Simulation summary

| crystal | space group | case | experiment | method | remark | result |
|---|---|---|---|---|---|---|
| ZrN | P63/mmc | on the lattice of TaN | unstrained ZrN (phase not stated): band gap = 0 eV (metallic, no gap) | r2SCAN | - | calculated energy gap 0.00 eV |
| LaFeTe3 | Pm-3m | - | - | LDA | doubtful | formation energy -0.46 eV atom⁻¹ |
| WMo3Te8 | Pmm2 | ε_biax = +1.6% in the (010) plane | - | HSE06@PBE | - | calculated energy gap 1.05 eV |
| Au4AgPdSn2 | R3m | - | - | PET-OMat-S (machine-learned potential) | - | single-crystal elastic constant C11 122.3 GPa; single-crystal elastic constant C12 94.92 GPa; single-crystal elastic constant C13 79.14 GPa; single-crystal elastic constant C33 122.4 GPa; single-crystal elastic constant C44 4.07 GPa |
| L12 PdPt3 | - | - | - | PBE | - | minimum optical phonon frequency ω_min at the Γ point (imaginary modes negative) 119.1 cm⁻¹ |
| LiAgS2 | Pnnm | under uniaxial strain of -0.75% in the [001] direction | - | PBEsol | - | ΔE vs. the undeformed cell 0.229 meV/atom; applied uniaxial stress (σ > 0 for tension) -0.504 GPa |
| GaAlAsSb | P3m1 | under uniaxial strain of +2.4% in the [1-100] direction | - | PET-MAD-S 1.6 (machine-learned potential) | - | ΔE vs. the undeformed cell 3.998 meV/atom; applied uniaxial stress (σ > 0 for tension) 2.028 GPa |
| PtWS4 | P2/m | - | - | rev-vdW-DF2 | - | crystal density 7.425 g/cm³; mean distance to the closest neighbouring atom 2.411 Å; a 5.336 Å; lattice parameter b 3.410 Å; cell parameter along the c axis 6.236 Å; cell angle beta (conventional cell) 91.66 degrees |
| LaCrGe3 | P63/mmc | alternating spin-up and spin-down (0001) planes | LaCrGe3 (hexagonal, P63/mmc): saturation moment per atom = 0.25 μB | LDA | - | net magnetization 0.00 μB per atom |
| Zr5TaC4 | P3m1 | at 1.5 GPa | - | r2SCAN | - | average volume per atom 15.3 Å^3/atom |
| In2TeSe | Cm | under uniaxial strain of -0.8% in the [100] direction | - | PBE+D4 | doubtful: the gap is so narrow that the bands may be inverted | effective mass of electrons 0.06 mₑ |
| VNbC2 | R-3m | - | - | PBE | - | average volume per atom 10.2 Å^3/atom |